DFT results

Task: estimate the WC result for BaSrZr₂O₆ (barium strontium zirconium oxide) [I4̄2m].
Answer: mean electron effective mass 0.71 electron masses

Task: estimate the PET-OMat-S (machine-learned potential) result for VNiSi (vanadium nickel silicide) [F4̄3m].
Answer: volume 14 Å³ per atom

Measurements on unstrained TaYO4 (P2/c) find a band gap of 5.1 eV (powder, absorption edge and luminescence excitation).
Task: estimate the DFT-PBE result for M'-TaYO₄ [P2/c] (uniaxial strain ∥ [100]: +1.6%).
Answer: computed band gap 4.0 eV

Q: What does MACE-MPA-0 (machine-learned potential) give for KLaSn2O6 [P4/mmm]?
A: The lowest optical phonon at the zone centre (negative if imaginary) is 48.64 cm⁻¹.

Task: estimate the PBE+SOC result for an ultrathin sheet of ReMoS₂Se₂ (uniaxial strain of +3% in the sheet plane, transverse to the shortest primitive vector).
Answer: density of states within about 0.2 eV of the Fermi level 0.477 states/eV per atom

Task: estimate the DFT-PBE result for KFeTe₂ (potassium iron telluride) [C2/c] (biaxial ε∥ = +1.5%, (010) plane).
Answer: volume 34 Å³ per atom

As measured, W (Im-3m) has a shear modulus of 152 GPa (single crystal, same in all crystal directions), a Young's modulus of 406 GPa, a C11 of 533 GPa (bcc), a C12 of 204.6 GPa (single crystal, 298 K, ultrasonic pulse superposition) and a C44 of 160.7 GPa (single crystal, 298 K).
Task: estimate the MACE-MPA-0 (machine-learned potential) result for W.
Answer: shear modulus (Hill average) 150.8 GPa, Young's modulus (Hill average) 398.1 GPa, elastic constant C11 586.7 GPa, elastic constant C12 258.7 GPa and elastic constant C44 142.7 GPa

Q: What does DFT-PBE give for CdZnSe2 [I-42d]?
A: The bulk modulus is 51 GPa.

Q: What does PET-OMat-S (machine-learned potential) give for LiCo₄PBi₂ [P4/mmm] (remark: without LO-TO splitting)?
A: The highest zone-center phonon frequency is 413 cm⁻¹.

Task: estimate the DFT (r2SCAN) result for Hf₃Nb₂O₁₀ (hafnium niobium oxide) [I4/mmm] (biaxial ε∥ = +1.2%, (001) plane) (remark: doubtful: the average over energy may be far from the value at the Fermi level itself, and can even change the other way).
Answer: density of states within about 0.4 eV of the Fermi level 0.535 states/eV per atom

Q: What does HSE03 give for Mg₂SSe [P3m1]?
A: The computed smallest direct gap is 3.541 eV.

Q: What does HSE06@PBE give for Sr₂HfZrO₆ (strontium hafnium zirconium oxide) [C2/m]?
A: The computed smallest direct gap is 5.786 eV.

Task: estimate the DFT (LDA) result for Na₂Cs₂PBr [P4mm].
Answer: volume 32 Å³ per atom

Q: What does MACE-MPA-0 (machine-learned potential) give for SiSn [P3̄m1]?
A: The volume is 27 Å³ per atom.

When SiO2 (P42/mnm) is measured, the optical gap is 8.75 eV (single crystal, 290 K, optical absorption threshold).
Task: estimate the DFT (r2SCAN) result for stishovite (SiO₂) [P4₂/mnm].
Answer: computed band gap 6.0 eV

Q: What does DFT-PBE give for FeCoNi2 [C2/m]?
A: The net magnetic moment is 1.4 μB per atom.

Q: What does DFT-PBE give for intermetallic W₂PtNi [Pmmm] (biaxial ε∥ = +1.5%, (001) plane)?
A: The lowest optical phonon at the zone centre (negative if imaginary) is 70.33 cm⁻¹.

Q: What does LDA (VWN) give for LaBiTi₂O₆ (lanthanum bismuth titanium oxide) [P4/mmm]?
A: The computed band gap is 0.0 eV.

Task: estimate the PET-OMAD-S (machine-learned potential) result for HfTiTaN₃ (hafnium titanium tantalum nitride) [P3m1].
Answer: shear modulus (Hill average) 135.9 GPa, Young's modulus (Hill average) 351.1 GPa, elastic constant C11 445.1 GPa, elastic constant C12 163.8 GPa, elastic constant C13 230.7 GPa and elastic constant C33 392.2 GPa

Q: What does DFT-PBE give for InNaS (indium sodium sulfide) [P4/mmm]?
A: The lowest optical phonon at the zone centre (negative if imaginary) is -42.40 cm⁻¹.

Q: What does DFT-PBEsol give for Al₈As₇Sb [Pm] (biaxial ε∥ = +2%, (001) plane) (remark: without LO-TO splitting)?
A: The highest zone-center phonon frequency is 359 cm⁻¹.

Task: estimate the PET-MAD-S 1.6 (machine-learned potential) result for AlGaN₂ (aluminum gallium nitride) [P3m1] (biaxial ε∥ = -1%, (112̄0) plane).
Answer: lowest optical phonon at the zone centre (negative if imaginary) 190.1 cm⁻¹

As measured, unstrained GeO2 (P42/mnm) has an electronic permittivity of 4.1 (in the basal plane). As measured, unstrained GeO2 (tetragonal, rutile, P42/mnm) has a refractive index of 2.05.
Task: estimate the DFT-PBEsol result for rutile GeO₂ [P4₂/mnm] (biaxial ε∥ = +1%, (001) plane).
Answer: lowest optical phonon at the zone centre (negative if imaginary) 153.4 cm⁻¹, mean electronic relative permittivity 4.444 and long-wavelength refractive index (mean over directions) 2.108

Experiment gives unstrained CuAsS (Pnma) a volume of 19.35 Å³/atom (298 K, diffraction).
Q: What does DFT (r2SCAN) give for lautite (CuAsS) (biaxial ε∥ = +0.5%, (010) plane)?
A: The volume is 19 Å³ per atom.

Task: estimate the GFN1-xTB (tight binding) result for Sn4GeSi3 [R3m] (+0.5% biaxial strain in the (0001) plane).
Answer: volume 28 Å³ per atom

Q: What does GFN1-xTB (tight binding) give for Ga₃AlAs₄ (gallium aluminum arsenide) [Pm] (biaxial ε∥ = -1%, (001) plane)?
A: The energy relative to the unstrained cell is 1.944 meV/atom and the mean in-plane stress, positive in tension is -1.368 GPa.

In the lab, unstrained La2O3 (P-3m1) shows a band gap of 5.5 eV.
Task: estimate the r2SCANh+D4 result for hexagonal La2O3 [P-3m1] (-3% biaxial strain in the (0001) plane).
Answer: computed band gap 5.0 eV

Q: What does DFT-PBE give for intermetallic WNiAu [P6₃/mmc]?
A: The lattice constant a is 4.372 Å and the lattice constant c is 5.245 Å.

Task: estimate the PET-OMAD-S+D3(BJ) (machine-learned potential) result for InTe [P63/mmc] (remark: without LO-TO splitting).
Answer: highest zone-center phonon frequency 209 cm⁻¹

Q: What does DFT-PBE give for Sc3Al5N8 [Cm] (on the lattice of Ga3Al5N8)?
A: The hole mass (harmonic mean over directions) is 3.175 m_e.

Q: What does DFT-PBE give for intermetallic AgCuSn₂ [P6̄m2]?
A: The lowest optical phonon at the zone centre (negative if imaginary) is 53.41 cm⁻¹.

Q: What does AM05 give for NiMn₂SnO₆ (nickel manganese tin oxide) [R3] (remark: not the ground state)?
A: The net magnetic moment is 0.9 μB per atom.